First-principles data

MACE-MPA-0 (machine-learned potential) gives ordered W0.5Mo0.5Ru3 in P-6m2 a volume per atom of 14.5 Å^3/atom. DFT (PBEsol) gives Ca2H3PO6 in P-62m ([0001] axis strained uniaxially by +3.6%) a volume per atom of 10.5 Å^3/atom. PET-OMat-S (machine-learned potential) gives Ni2Pt4Ge3 in Amm2 a volume per atom of 14.9 Å^3/atom. DFT (r2SCAN) gives Hf2PbSrO6 in P4/mmm a volume per atom of 13.9 Å^3/atom. rev-vdW-DF2 gives CuO (copper(II) oxide) in Cmce a volume per atom of 10.3 Å^3/atom. As measured, CuO (C2/c) has a volume of 10.13 Å³/atom (diffraction). DFT (PBEsol) gives ordered InSb0.75P0.25 in P-43m a volume per atom of 32.5 Å^3/atom. optB86b-vdW predicts that In2ScYN4 in Pmm2 ([100] axis strained uniaxially by +1.6%) has a volume per atom of 13.0 Å^3/atom. PET-OMat-S (machine-learned potential) predicts that ordered Hf0.5Zr0.5Se2 in Cmmm has a volume per atom of 26.7 Å^3/atom.